Computed values

Sc2In2Ga3N7 [Cm]
functional: HSE06 hybrid DFT
volume: 10.9 Å³ per atom

Zn2HgBiI3 [No. 6]
functional: GGA-PBEsol
volume: 36.9 Å³ per atom

rock-salt FeO
functional: r2SCAN meta-GGA
volume: 9.7 Å³ per atom
experiment: volume 10.12 Å³/atom (298 K, diffraction)

In3Ga2As2Sb3 [No. 5]
functional: GGA-PBEsol
volume: 29.5 Å³ per atom

NbCr [No. 221]
functional: rVV10
volume: 15.1 Å³ per atom

InGa3As4 [No. 221]
functional: MACE-MPA-0 (machine-learned potential)
volume: 20.3 Å³ per atom

As2Sb2Te2Se [No. 11]
functional: rVV10
volume: 29.2 Å³ per atom

Hf2ZrNi [No. 123]
functional: r2SCAN+rVV10
volume: 18.8 Å³ per atom

Ba2SnPbOs2O12 [No. 5]
functional: r2SCAN meta-GGA
volume: 16.4 Å³ per atom

Zr6RuSe2 [No. 189]
functional: HSE12s
volume: 19.7 Å³ per atom

K5CuBi2 [No. 166]
functional: GGA-PBEsol
volume: 36.7 Å³ per atom

U2Pt2In [No. 136]
functional: SevenNet-0 (machine-learned potential)
volume: 21.4 Å³ per atom